rock salt thorium monosulfide by r²SCAN+rVV10 -> crystal density 9.45 g/cm^3, energy above the convex hull of competing phases -147 meV per atom, cohesive energy 6.79 eV atom⁻¹, electronic density of states at the Fermi level N(EF) 0.62 per eV per atom; vs measured: density 9.5 g/cm³ (cubic, 293 K), cohesive energy 6.55 eV per atom (heat of atomization)
LaMgNiAgIn2 (space group Cmcm) by r²SCAN -> net spin moment 0.00 Bohr magnetons per atom
rhombohedral NaScSe2 (space group R-3m) by G0W0@r²SCAN (with r²SCAN's spin-orbit coupling added) -> calculated lowest direct G₀W₀ quasiparticle gap including SOC 3.54 eV, calculated Eg,dir − Eg (G0W0+SOC) 0.82 eV
trigonal CaGa2H2 (space group P-3m1) by r²SCAN -> cell volume per atom 14.2 Å3/atom
rock salt lanthanum monosulfide (space group Fm-3m) by r²SCAN, quasi-harmonic to first order -> αV/3 at 300 K (r2SCAN) 9.9 ppm/°C, mean linear CTE (300–1000 K, r2SCAN) 10.6 ppm/°C, r2SCAN-calculated mean Grüneisen constant at 300 K 1.59, thermal pressure coefficient αK_T at 300 K calculated with r²SCAN 2.45 MPa/K; vs measured: linear thermal expansion coefficient 11.6 10⁻⁶/K (300 K)
monoclinic BaMgB2O5 (space group C2) by r²SCAN+rVV10 -> calculated band gap 5.04 eV
tetragonal Cs2SeI4 (space group I4/mmm) by r²SCAN+rVV10 -> cell volume per atom 45.9 Å3/atom
Y2VO4(PO4) (space group I-4m2) by r²SCAN -> crystal density 4.23 g/cm^3, energy above the convex hull of competing phases 6 meV per atom, cohesive energy 6.54 eV atom⁻¹
monoclinic magnesium metaphosphate (space group C2), compare: structure by RPBE -> electronic band gap from the Hammer–Hansen–Nørskov (RPBE) functional 5.23 eV
orthorhombic Mg2TiS4 (space group Cmmm) by r²SCAN -> crystal density 2.75 g/cm^3, energy above the convex hull of competing phases 28 meV per atom, cohesive energy 4.42 eV atom⁻¹
hexagonal KHgSn (space group P63/mmc) by r²SCAN+rVV10 -> net spin moment 0.19 Bohr magnetons per atom
L12 ScAl3 (space group Pm-3m) by GGA-PBEsol -> smallest principal value of the phonon-limited resistivity tensor at 300 K 6.39 uOhm cm, resistivity anisotropy ρ_max/ρ_min 1.00, resistivity of a square wire of width 8 nm at 300 K 26.1 uOhm cm
monoclinic CaPO3 (space group C2/m) by r²SCAN -> net spin moment 0.00 Bohr magnetons per atom
AgZnInSe3 (space group Cm) by r²SCAN+rVV10 -> E_form -0.59 eV atom⁻¹
orthorhombic phosphorus pentoxide (space group Fdd2) by r²SCAN+rVV10 -> crystal density 2.75 g/cm^3, energy above the convex hull of competing phases 14 meV per atom, cohesive energy 5.20 eV atom⁻¹; vs measured: density 2.7 g/cm³ (orthorhombic); P4O10 (phase not stated): cohesive energy 1612.8 kcal/mol (crystalline, atomization enthalpy at 298 K, thermochemical enthalpies)
monoclinic NaAu4InGa3 (space group C2) by r²SCAN -> calculated band gap 0.00 eV
cubic rubidium hexafluorosilicate (space group Fm-3m) by r²SCAN -> calculated band gap 8.29 eV
monoclinic CsTlTeS2 (space group Cc) by r²SCAN -> high-frequency dielectric constant ε∞ (r2SCAN) 6.75
monoclinic Cu2NiSiO5 (space group C2/m) by r²SCAN+U -> crystal density 4.82 g/cm^3, energy above the convex hull of competing phases 42 meV per atom
trigonal NaLiCo2S4 (space group P-3m1), temperature: 300, bands: hse06, carriers: holes, doping: 19 by r²SCAN's bands fitted to HSE06's (with spin-orbit coupling) -> Eg of the adopted band structure in HSE06 with spin-orbit interaction 1.88 eV
PtBeSi3 (space group P3m1) by r²SCAN -> E_form -0.18 eV atom⁻¹
cubic PdIn2 (space group Fm-3m) by r²SCAN -> solar-weighted absorptance of a planar surface 22 %, plasmonic figure of merit −ε′/ε″ at 633 nm 1.26, optical reflectance for 633 nm light 71 %, daylight transmittance at a film thickness of 10 nm 36 %, ΔR between polarizations at 633 nm 0 points, median-to-maximum ratio of the plasma frequencies along the three principal axes 1
ilmenite-type NiMnO3 by HSE06 -> calculated minimum direct energy gap 3.42 eV; vs measured: NiMnO3 (rhombohedral, R-3): band gap 2.2 eV (nanostructure, UV-visible absorption)
KAlHF3 (space group Pmmm) by r²SCAN+rVV10 -> cell volume per atom 12.6 Å3/atom
rhombohedral Sr2GaN2I (space group R-3m) by r²SCAN+rVV10 -> CBM effective mass 0.44 m_e
cubic manganese telluride (space group F-43m) by HSE06 -> calculated band gap 2.79 eV; vs measured: MnTe (zincblende, F-43m): band gap 3.2 eV (film, s-p bandgap, MBE epilayer, optical reflectance)
trigonal BaPb2F6 (space group P-31m) by r²SCAN -> cell volume per atom 21.1 Å3/atom
monoclinic RbMoO3F (space group Cm) by LDA -> calculated band gap 1.69 eV
triclinic Zr2Te4O11Cl2 (space group P-1) by r²SCAN, of the electrons alone, at long wavelengths -> birefringence 0.214, optical refractive index 2.094
trigonal SnSiP (space group P-3m1) by optB86b-vdW -> crystal density 4.39 g/cm^3, energy above the convex hull of competing phases 41 meV per atom, electronic density of states at the Fermi level N(EF) 0.25 per eV per atom
Al3VO7 (space group R3m) by r²SCAN -> crystal density 3.37 g/cm^3, energy above the convex hull of competing phases 57 meV per atom, cohesive energy 6.22 eV atom⁻¹
NbCl4 (space group C2/m) by derived from HSE06 and from r²SCAN's bands fitted to HSE06's (with spin-orbit coupling) -> calculated SOC-corrected band gap 2.02 eV